Crystal  Symmetry  System  Functional  Remark  Result  experiment
monoclinic BaCuFeO3  C2/c, #15  -  r2SCAN meta-GGA  the magnetic order is undecided  maximum local magnetic moment 2.47 μ_B; magnetization 0.00 T; ferromagnetic stabilization energy relative to the lowest competing magnetic order -0.9 meV per magnetic atom  -
orthorhombic BaIrSm  Pnma, #62  -  r2SCAN meta-GGA  -  mass density 8.97 g/cm3; electronic density of states at the Fermi level N(EF) 0.58 per eV per atom  -
Cs2Se  Pnma  -  rev-vdW-DF2  -  mass density 4.42 g/cm3; E_compound − E_competing phases -155 meV per atom  Cs2Se (phase not stated): density = 4.39 g/cm³ (pycnometric)
defect chalcopyrite Ga2S4Zn  -  -  r2SCAN meta-GGA  -  formation energy -0.9 eV atom⁻¹  -
hexagonal CPt3Sc3Ti2  P6_3/mcm, #193  -  r2SCAN meta-GGA  the magnetic order is undecided  net spin moment 0.1 μB per atom  -
orthorhombic ISSb  Pnma, #62  -  HSE06 hybrid DFT  -  computed energy band gap 2.0 eV  band gap = 1.9 eV (powder, room-temperature diffuse reflectance)
monoclinic CsNaO6V2  C2/c, #15  -  r2SCAN meta-GGA  -  mass density 3.51 g/cm3; E_compound − E_competing phases 10 meV per atom; crystal binding energy relative to isolated atoms 5.33 eV atom⁻¹  -
cubic H6Mn2Y  F-43m, #216  -  r2SCAN meta-GGA  -  formation energy -0.4 eV atom⁻¹  -
Hf3Te2S2Br4  P2/m  -  r2SCAN meta-GGA  -  mass density 5.75 g/cm3; E_compound − E_competing phases 22 meV per atom; crystal binding energy relative to isolated atoms 4.64 eV atom⁻¹  -
rhombohedral CuNb7Zr2  R-3m, #166  -  r2SCAN meta-GGA  -  computed energy band gap 0.0 eV  -
double perovskite F6KRb2Sc  Fm-3m, #225  -  r2SCAN meta-GGA  -  formation energy -3.6 eV atom⁻¹  -
monoclinic IrO4V  P2_1, #4  gap: HSE06, wavelength: 589, thickness: 500  r2SCAN+rVV10 with independent particles and HSE06's gap, at long wavelengths  -  zero-frequency IPA refractive index n(0) 3.56; long-wavelength birefringence in the independent-particle approximation 0.571  -
orthorhombic InLa6OsPb  Immm, #71  -  r2SCAN meta-GGA  -  mass density 7.51 g/cm3; E_compound − E_competing phases 48 meV per atom; crystal binding energy relative to isolated atoms 4.52 eV atom⁻¹; electronic density of states at the Fermi level N(EF) 0.96 per eV per atom  -
orthorhombic CoK3Mn2P3  Pmmn, #59  -  r2SCAN meta-GGA  -  computed energy band gap 0.0 eV  -
cubic Br6Cs2FeV  Fm-3m, #225  -  r2SCAN+U  -  maximum local magnetic moment 3.66 μ_B; magnetization 0.27 T; ferromagnetic stabilization energy relative to the lowest competing magnetic order 1 meV per magnetic atom  -
Y4Mn3I  I4/mmm  -  DFT (PBE)  -  net spin moment 0.0 μB per atom  -
tetragonal CaMn4O5  I4/m, #87  -  r2SCAN+U  -  formation energy -2.2 eV atom⁻¹  -
triclinic B2EuO6Si  P1, #1  -  r2SCAN meta-GGA  -  volume per atom 10 Å^3/atom  -
TiBe2Ga  Fm-3m  -  r2SCAN meta-GGA  -  formation energy 0.0 eV atom⁻¹  -
NaNbS3  R-3  -  HSE06 hybrid DFT  -  computed lowest direct bandgap 2.14 eV  -
BaInSe2Br  C2221  -  r2SCAN+rVV10  -  volume per atom 34 Å^3/atom  -
rhombohedral Cd4CsSb3  R-3m, #166  -  r2SCAN+rVV10  -  modulus of rigidity (G) 15 GPa; Young modulus 40 GPa  -
tetragonal LiO4Os  I-4, #82  -  DFT (PBE)  -  maximum local magnetic moment 0.31 μ_B; magnetization 0.08 T; spin polarization ratio at the Fermi energy (absolute value) 100 %; ferromagnetic stabilization energy relative to the lowest competing magnetic order 14 meV per magnetic atom  -
monoclinic CdHgO2  Cm, #8  -  r2SCAN meta-GGA  -  mass density 9.05 g/cm3; E_compound − E_competing phases 14 meV per atom; crystal binding energy relative to isolated atoms 2.64 eV atom⁻¹  -